Crystal & Space group & Case & Method & Remark & Result & experiment \\
\hline
antifluorite Li2S & Fm-3m & - & DD-r2SCANH & - & calculated electronic band gap 5.5 eV & - \\
WO2 & Fm-3m & temperature: 300 & Boltzmann equation in r2SCAN+U & without scattering by spins & r2SCAN+U direction-averaged lattice thermal conductivity κ$_L$ at room temperature 45.2 W/m-K; lowest directional κ$_L$ at room temperature (r2SCAN+U, phonon BTE) 45.19 W/m-K; lattice thermal conductivity anisotropy κ$_{max}$/κ$_{min}$ at room temperature (r2SCAN+U, BTE) 1.00 & - \\
intermetallic TiOsIr$_2$ & P4/mmm, no. 123 & - & r²SCAN & - & V/N 14 Å³ per atom & - \\
lithium niobium oxide (Li$_2$Nb$_4$O$_{11}$) & R3c, no. 161 & - & HSE06 & - & magnetic moment 0.0 μB/atom & - \\
Sb1 Se2 & P$\bar{3}$m1, no. 164 & - & r2SCAN+rVV10, from the Fermi surface & - & mean plasma energy ħω_p 3.77 eV & - \\
aluminum tantalum oxide (AlTaO$_4$) & P2/c, no. 13 & - & HSE06 & - & V/N 10 Å³ per atom & AlTaO4 (C2/m): volume 11.73 Å³/atom (diffraction) \\
Bi2 Ge2 O42 Pt2 Si1 Sm1 Sn7 Tm9 & C2/m, no. 12 & - & r2SCAN, at 300 K with vibrations & - & V(300 K) from r2SCAN with phonon contributions 12.19 Å³ per atom & - \\
copper niobium oxide (CuNbO$_3$) & R$\bar{3}$c, no. 167 & wavelength: 193 & HSE06 & - & HSE06 refractive index at 193 nm 2.58; double refraction at 193 nm calculated from HSE06 hybrid-functional bands 0.079 & - \\